| formula | space group | system | method | theoretical direct gap Eg,dir [eV] | expt. |
|---|---|---|---|---|---|
| strontium hafnate (SrHfO3) | Imma | (001) biaxial strain, ε = +1.5% | SCAN | 4.515 | SrHfO3 (Pnma): band gap 6.1 eV (film, spectroscopic ellipsometry) |
| Ga5InAs6 | Pmm2 | - | HSE06@PBE | 0.910 | - |
| PbSiCSe | R3m | at 2 GPa | DFT-PBE | 0.651 | - |
| PbGeO2 | P4/nmm | - | DFT (LDA) | 1.489 | - |
| PbSi2N4 | I-42d | - | DFT-PBE | 1.040 | - |
| InB7N8 | Cmm2 | - | PBE+D3(BJ) | 2.618 | - |
| Al2PAs | R3m | +2.4% biaxial strain in the (0001) plane, other dimensions held | GW (G₀W₀@PBE) | 2.572 | - |
| TaNbO5 | Pm | (010) biaxial strain, ε = +1% | DFT-PBE | 2.622 | - |
| WSSe | - | sheet | WC | 1.656 | - |
| hafnium silicate (HfSiO4) | F-43m | - | PBE0 | 7.232 | - |
| fluorite-type tin dioxide | - | - | rSCAN | 2.188 | SnO2 (P42/mnm): band gap 3.6 eV (n-type) |
| Sn2GeSiO8 | P2/m | (001) biaxial strain, ε = -1% | DFT-HSE06 | 3.435 | - |